At the HISS level, a two-dimensional crystal of monoclinic Bi$_{2}$F$_{8}$Ni (space group C2/m, #12) (thickness 1 layer) (remark: not the ground state) shows a calculated band gap of 6.2 eV.
At the HSE06 level, the (10-10) surface of Mg3Y3Zn2Al (space group P-62m) (6.6 Å film) shows a calculated band gap of 0.0 eV.
According to HSE06, PbSn5Se6 (space group C2/m) has a calculated band gap of 0.0 eV.
According to HSE12s, a (101)-oriented tetragonal Al$_{5}$CoPd$_{4}$ surface (space group P4/mmm, #123) (5.8 Å thick layer) has a calculated band gap of 0.0 eV.
According to HSE06, a (110)-oriented tetragonal InNbZr$_{2}$ surface (space group P4/mmm, #123) (7.5 Å thick layer) has a calculated band gap of 0.0 eV.
At the HISS level, a (001)-oriented monoclinic AgMnSnTe$_{3}$ surface (space group P2$_{1}$/m, #11) (9.3 Å thick layer) shows a calculated band gap of 0.0 eV.
At the PBEsol+DMFT level, tetragonal CoMgSn (space group P4/nmm, #129) shows a calculated band gap of 0.0 eV.
According to MS-PBEl, orthorhombic Cu$_{2}$Pd$_{4}$TiY (space group Pmm2, #25) has a calculated band gap of 0.0 eV.
At the PBEsol level, the (010) surface of BeCuGaSe3 (space group Cm) (7.7 Å film) shows a calculated band gap of 1.3 eV.
According to rMGGAC, L10 CoNi (space group P4/mmm) has a calculated band gap of 0.0 eV.
According to HISS, tetragonal MgO$_{4}$Zn$_{3}$ (space group I4/mmm, #139) has a calculated band gap of 4.2 eV. When Mg0.25Zn0.75O (alloy, wurtzite, P63mc) is measured, the band gap is 3.8 eV (film, 300 K, optical absorption).
At the LDA level, a (010)-oriented monoclinic Be$_{2}$Se$_{3}$Zn surface (space group Cc, #9) (5.6 Å thick layer) shows a calculated band gap of 2.3 eV.
At the r2SCAN+rVV10 level, a (10$\bar{1}$0)-oriented hexagonal Mg$_{2}$RhSi surface (space group P6$_{3}$/mmc, #194) (10.8 Å thick layer) shows a calculated band gap of 0.0 eV.
At the HSE06 level, a (001)-oriented cubic F$_{6}$GaY surface (space group Fm$\bar{3}$m, #225) (12.2 Å thick layer) shows a calculated band gap of 7.3 eV.
At the HSE06 level, a (001)-oriented monoclinic Au$_{3}$BiInSb surface (space group P2$_{1}$/m, #11) (8.8 Å thick layer) shows a calculated band gap of 0.0 eV.
At the HSE06 level, a (100)-oriented tetragonal CCaNNi surface (space group P4/nmm, #129) (10.3 Å thick layer) shows a calculated band gap of 0.0 eV.
At the ωB97X level, Cs3RbBi4H4 (space group P1) shows a calculated band gap of 4.3 eV.
According to PBEsol, monoclinic Al$_{3}$GaPt$_{2}$Si$_{2}$Sr$_{2}$ (space group C2, #5) has a calculated band gap of 0.0 eV.
At the r2SCAN level, a (010)-oriented orthorhombic AlIn$_{5}$ surface (space group Cmmm, #65) (13.2 Å thick layer) shows a calculated band gap of 0.0 eV.
At the TM level, monoclinic CaMgMo$_{2}$O$_{8}$ (space group P2, #3) shows a calculated band gap of 2.9 eV.
According to evGW@r2SCAN, tetragonal K$_{2}$O (space group P4$_{2}$/mnm, #136) has a calculated band gap of 2.4 eV.
According to r2SCAN, Sc3Au2AlZn3 (space group Cm) has a calculated band gap of 0.0 eV.
At the HSE12s level, a slab model of the (100) surface of AuNi$_{2}$Zn (thickness: approx. 8 Å, indexing: ordered cell, substitution: Cu for outermost Au) shows a calculated band gap of 0.0 eV.
According to HSE06, hexagonal BiKPb (space group P6$_{3}$mc, #186) has a calculated band gap of 0.4 eV.
At the rMS-RPBEl level, a (001)-oriented monoclinic CoMg$_{4}$ surface (space group C2/c, #15) (7.8 Å thick layer) shows a calculated band gap of 0.0 eV.
At the r2SCAN level, a slab model of the (110) surface of AuCaLaPd (around 10 angstroms thick, outermost gold swapped out for copper) shows a calculated band gap of 0.0 eV.
According to HSE06, a slab model of the (100) surface of CaPd$_{2}$Sn (thickness: approx. 8 Å, indexing: ordered cell, substitution: Al for outermost Sn) has a calculated band gap of 0.0 eV.
According to HSE06, the (100) surface of HfTi2C3 (space group I4/mmm) (9.4 Å film) has a calculated band gap of 0.0 eV.
At the HSE06 level, a (11$\bar{2}$0)-oriented trigonal GaGeInTe$_{3}$ surface (space group P3m1, #156) (8.4 Å thick layer) shows a calculated band gap of 0.0 eV.
At the HSE12s level, trigonal CdHgS$_{2}$ (space group P3m1, #156) shows a calculated band gap of 1.2 eV.
At the r2SCAN level, a (001)-oriented triclinic CuO$_{4}$Sr surface (space group P$\bar{1}$, #2) (12.2 Å thick layer) shows a calculated band gap of 0.0 eV.
According to HSE06, a (010)-oriented orthorhombic Pu surface (space group Fddd, #70) (4.1 Å thick layer) has a calculated band gap of 0.0 eV. Measurements on bulk Pu (γ, orthorhombic, Fddd) find a band gap of 0 eV (metallic, no gap).